With DFT-r2SCAN, we obtain for Al6 Mo1 Nb1 (P4/mmm) (at 16 GPa) a cell length a of 3.693 Å, a c-axis length of 8.186 Å, a crystal density of 5.217 g/cm3, a mean nearest-neighbour distance of 2.611 Å and a ⟨d$_{NN}$⟩ (Mo site, 12-fold coordination) of 2.697 Å.
Calculations on ordered ZnSn$_{0.5}$Ge$_{0.5}$N$_2$ (Pc) with DFT-PBE yield a cell length a of 5.399 Å, a unit cell dimension b of 6.670 Å, a c-axis length of 5.699 Å, a crystal density of 6.118 g/cm3, a mean nearest-neighbour distance of 1.969 Å and a lattice angle β of the conventional cell of 90.06 deg.
With DFT-PBEsol, we obtain for Co3 Ta1 (R-3m) (+2.4% biaxial strain in the (0001) plane) a cell length a of 5.212 Å, a c-axis length of 18.22 Å, a crystal density of 12.48 g/cm3, a mean nearest-neighbour distance of 2.476 Å, a d$_{min}$(Ta–first shell) of 2.538 Å and a maximum first-shell Ta–neighbour separation r$_{max}$ of 2.609 Å. Experiment gives unstrained Co3 Ta1 (α, Cu3Au type, Pm-3m) a density of 12.25 g/cm³ (X-ray density, metastable phase, X-ray diffraction). Experiment gives unstrained Co3 Ta1 (R-3m) a = 5.186, c = 18.87 Å (diffraction).
Calculations on S6 Sn2 V1 (P-3m1) with rev-vdW-DF2 yield a cell length a of 3.567 Å, a c-axis length of 17.27 Å, a crystal density of 4.197 g/cm3, a mean nearest-neighbour distance of 2.519 Å, a d$_{min}$(Sn–first shell) of 2.562 Å and a maximum first-shell Sn–neighbour separation r$_{max}$ of 2.562 Å.
Calculations on Ba1 C2 Ni1 O6 (C2/m) with PBE+U yield a cell length a of 8.746 Å, a unit cell dimension b of 5.051 Å, a c-axis length of 6.343 Å and a lattice angle β of the conventional cell of 117.2 deg.
With DFT (LDA), we obtain for Ag1 Al6 Cu1 (P4/mmm) a cell length a of 5.563 Å, a c-axis length of 3.939 Å, a crystal density of 4.540 g/cm3, a mean nearest-neighbour distance of 2.735 Å, a d$_{min}$(Cu–first shell) of 2.742 Å and a maximum first-shell Cu–neighbour separation r$_{max}$ of 2.782 Å.
With PBE+D3(BJ), we obtain for N2 Se2 V1 W1 (P4/mmm) (-3% biaxial strain in the (001) plane) a cell length a of 3.909 Å, a c-axis length of 5.276 Å, a crystal density of 8.668 g/cm3, a mean nearest-neighbour distance of 2.182 Å, a d$_{min}$(Se–first shell) of 2.638 Å and a maximum first-shell Se–neighbour separation r$_{max}$ of 2.764 Å.
With PBE+D3(BJ), we obtain for Hf1 Se1 Te1 (P3m1) (+1% uniaxial strain along [11-20]) a cell length a of 3.788 Å, a c-axis length of 19.11 Å, a crystal density of 8.032 g/cm3, a mean nearest-neighbour distance of 2.755 Å, a d$_{min}$(Hf–first shell) of 2.657 Å and a maximum first-shell Hf–neighbour separation r$_{max}$ of 2.882 Å.